Crystal; Symmetry; System; Method; Remark; Result; observed
ScAu; -; (110) film, about 14 Å thick, with Ti for the outermost Sc; PBEsol; -; "density of states within about 0.2 eV of the Fermi level 1.163 states/eV per atom; spin polarisation near the Fermi level 42.18 %; largest spin moment on one atom 1.315 μB"; -
LaScP₂ (lanthanum scandium phosphide); -; (11-20) thin film, thickness t ≈ 12 Å (ordered-cell indices), Y substitution at the outermost La sites; HSE06; -; density of states within about 0.2 eV of the Fermi level 0.108 states/eV per atom; -
VHfTaO₆ (vanadium hafnium tantalum oxide); #102; (100) surface, film thickness 9.5 Å; PBEsol; -; "density of states within about 0.2 eV of the Fermi level 0.356 states/eV per atom; spin polarisation near the Fermi level 100 %; largest spin moment on one atom 1.714 μB"; -
WCo2Pt; I-4m2; -; HSE06; -; "density of states within about 0.2 eV of the Fermi level 0.358 states/eV per atom; spin polarisation near the Fermi level 21.29 %; largest spin moment on one atom 2.054 μB"; -
MgLa₂Al intermetallic; #225; (110) surface, film thickness 8.1 Å; r²SCAN; doubtful; density of states within about 0.2 eV of the Fermi level 0.889 states/eV per atom; -
L12 Fe₃Ge; -; -; LDA; -; "density of states within about 0.2 eV of the Fermi level 0.815 states/eV per atom; mean Fermi velocity 2.513 10⁵ m/s; spin polarisation near the Fermi level -57.94 %; largest spin moment on one atom 2.195 μB"; ordered moment = 2.2 μB (for Fe, magnetization and Mossbauer spectroscopy)
Ti3Zn2N; P4132; (001) surface, 5.1 Å film; HSE06; -; density of states within about 0.2 eV of the Fermi level 0.660 states/eV per atom; -
Ca₂Mg₃La intermetallic; #123; (101) surface, film thickness 11.1 Å; HSE12s; -; density of states within about 0.2 eV of the Fermi level 0.926 states/eV per atom; -